Simulation summary

PBEsol predicts that MgInCl3 (Pm-3m) has a volume of 23.8 Å^3/atom. PET-OMat-S (machine-learned potential) predicts that ZnPdPtTi (No. 119) has a volume of 14.9 Å^3/atom. r²SCAN+D3(BJ) gives AlSeCl7 (No. 1) (at 6 GPa) a volume of 21.4 Å^3/atom. In the lab, AlSeCl7 (P1) at ambient pressure shows a volume of 28.02 Å³/atom (diffraction). PBEsol predicts that Ti4N (No. 221) has a volume of 14.0 Å^3/atom. PBEsol gives TiNb2Mo3 (P4/mmm) a volume of 16.0 Å^3/atom. HSE06 gives CdMg2ZnSeTe3 (Amm2) a volume of 31.1 Å^3/atom. PBEsol gives CsKAg2Te2 (P-3m1) a volume of 33.4 Å^3/atom. AM05 predicts that PtCo3Si8 (No. 221) has a volume of 13.2 Å^3/atom. BEEF-vdW gives ordered In0.2Al0.8P0.8As0.2 (No. 160) a volume of 22.5 Å^3/atom. PBEsol predicts that InLi2 (No. 63) has a volume of 18.0 Å^3/atom. HSE12s gives Ga4Cu2Sc (No. 166) a volume of 16.2 Å^3/atom. SevenNet-0 (machine-learned potential) gives ordered AuAlSe0.5S1.5 (No. 1) a volume of 20.1 Å^3/atom. rVV10 predicts that BiSCl (P21/m) has a volume of 28.6 Å^3/atom. In the lab, BiSCl (Pnma) shows a volume of 25.79 Å³/atom (diffraction). HISS predicts that Sn2GePb9 (No. 156) has a volume of 37.9 Å^3/atom. HSE06 gives PtIr (No. 51) a volume of 14.6 Å^3/atom. r2SCAN predicts that SnPd2La (No. 166) has a volume of 22.5 Å^3/atom. optPBE-vdW predicts that Sr2Mg2SiGe (P4mm) has a volume of 26.2 Å^3/atom. r2SCAN gives PtPdLa4Si6 (No. 5) a volume of 21.9 Å^3/atom. HSE12s predicts that Be4HgSSe4 (No. 160) has a volume of 18.5 Å^3/atom. PBEsol predicts that In2AlCo4Ge (No. 47) has a volume of 13.2 Å^3/atom. PBEsol gives Ag2AuTi (No. 139) a volume of 16.4 Å^3/atom. HSE06 gives Ca2Au2PBi (No. 156) (at 4 GPa) a volume of 22.0 Å^3/atom. rSCAN predicts that NbPdAl (P63/mmc) has a volume of 15.7 Å^3/atom. PBEsol gives ThCs2Cl5I (No. 107) a volume of 36.9 Å^3/atom. HSE06 predicts that CsRbThGeS4 (P2/m) has a volume of 29.3 Å^3/atom. r2SCAN predicts that L10 IrTi has a volume of 14.9 Å^3/atom. Experiment gives it a volume of 14.74 Å³/atom (diffraction). PET-OMAD-S (machine-learned potential) gives LaCaAsSe (No. 160) a volume of 27.5 Å^3/atom. PBEsol gives BaBe2PAs (I4mm) a volume of 18.3 Å^3/atom. SG4 predicts that MoO3 (P63) has a volume of 12.2 Å^3/atom. As measured, MoO3 (Pnma) has a volume of 12.68 Å³/atom (diffraction). r²SCAN+SOC gives SnAgCuY2 (No. 38) (at 6 GPa) a volume of 21.0 Å^3/atom. PET-OMat-S (machine-learned potential) gives KHClI (Pm) (at 4 GPa) a volume of 25.7 Å^3/atom. PBEsol gives Y2GaScInN5 (No. 8) a volume of 15.2 Å^3/atom.